DFT results

We ran r²SCAN+rVV10 on a Rh3Ca4H12(1 0 0) slab (Im-3m) and found that its surface energy γ is 1.3 J/m^2.
We ran PBE on ZrSi2-type hafnium disilicide and found that its ρ is 7.92 g/cm3, its energy above the lowest-energy combination of other phases is -20 meV atom⁻¹, its cohesive energy is 5.74 eV/atom and its density of states at the Fermi level is 0.24 per eV per atom. Experimentally, HfSi2 (Cmcm) has a density of 8.03 g/cm³ (theoretical density).
We ran HSE06 on TiInSeBr5 (Pc) and found that its computed electronic band gap is 2.2 eV.
We ran r²SCAN+rVV10 on Mg(ClO4)2·4H2O (C2/m) and found that its E_form is -0.9 eV/atom. In the lab, Mg(ClO4)2(H2O)4 (phase not stated) shows a formation enthalpy of -1836.3 kJ/mol, or -0.82748 eV/atom (298 K).
When the point defect N_{O} in Au2SrO2 (I41/amd) is calculated with r²SCAN, against HSE06's band edges, the donor ionisation energy (E_C − E_D) is 2.23 eV, the dopant acceptor ionisation energy (E_a − E_v) is 0.65 eV and the depth ΔE of the deepest defect level from the closer of E_c and E_v is 0.65 eV.
When Ni2Th (I4/mmm) is calculated with PBE, the ρ is 10.78 g/cm3, the energy above the lowest-energy combination of other phases is 4 meV atom⁻¹, the cohesive energy is 5.72 eV/atom and the density of states at the Fermi level is 0.42 per eV per atom.
We ran DD-RSH-CAM with spin-orbit coupling on CsAs4O6I (P6/mmm) and found that its computed minimum direct energy gap less the fundamental gap with the dielectric-dependent range-separated hybrid DD-RSH-CAM is 0.64 eV.
We ran HSE06 on bismuth orthophosphate (BiPO4) (I41/amd) and found that its computed electronic band gap is 5.9 eV. Experimentally, BiPO4 (P21/c) has a band gap of 3.92 eV (powder, diffuse reflectance).
When ThRb2B6O12 (R-3) is calculated with r²SCAN+rVV10, the ρ is 3.89 g/cm3 and the cohesive energy is 6.62 eV/atom.
We ran r2SCAN on MoTeO6 (R-3) and found that its E_form is -1.4 eV/atom.
We ran r2SCAN on AgPd2Ba (R-3m) and found that its ρ is 8.92 g/cm3, its energy above the lowest-energy combination of other phases is 3 meV atom⁻¹, its cohesive energy is 3.76 eV/atom and its density of states at the Fermi level is 0.30 per eV per atom.
When uranyl pyrovanadate (U2V2O11) (C2/m) is calculated with HSE06, the computed electronic band gap is 2.2 eV.
We ran r2SCAN on Ru4SiP (P4mm) and found that its ρ is 9.37 g/cm3, its energy above the lowest-energy combination of other phases is 198 meV atom⁻¹, its cohesive energy is 5.79 eV/atom and its density of states at the Fermi level is 0.71 per eV per atom.
When AlGaTeSe (Fmmm) is calculated with r²SCAN+D4, the atomic volume is 27 Å³/atom.
When a Pd4NaCsP4(1 0 0) slab (Amm2) is calculated with r2SCAN, the surface energy γ is 0.3 J/m^2.
We ran r2SCAN on VZrAs (I4/mmm) and found that its largest local moment is 1.15 Bohr magnetons, its volume magnetization μ_0M is 0.00 T, its absolute spin polarisation at the Fermi level is 0.0 % and its min(E_non-FM) − E_FM is -34 meV per magnetic atom.
We ran r²SCAN+rVV10 on Sr3Rb6P4S16 (I-4c2) and found that its E_form is -1.3 eV/atom.
We ran r²SCAN+rVV10 on a rock salt vanadium(III) nitride(1 0 0) slab (Fm-3m) and found that its surface energy γ is 1.5 J/m^2.
When PtGeP (Pbca) is calculated with r²SCAN+rVV10, the net spin moment is 0.0 μB/atom.
We ran r²SCAN+rVV10 on thallium(III) oxychloride (TlOCl) (Aem2) and found that its E_form is -0.8 eV/atom.
When LiSbTeO6 (R3) is calculated with r²SCAN+rVV10, the E_form is -1.5 eV/atom.
We ran r2SCAN on MgWO4·H2O (C2/c) and found that its E_form is -2.1 eV/atom.
When the (21-30) surface of Ba3ScTe2Se3 (P63/mcm) is calculated with r²SCAN+rVV10, the work function is 2.2 eV.
We ran r2SCAN on InAcSi (P-6m2) and found that its ρ is 7.39 g/cm3, its energy above the lowest-energy combination of other phases is 82 meV atom⁻¹, its cohesive energy is 4.08 eV/atom and its density of states at the Fermi level is 0.31 per eV per atom.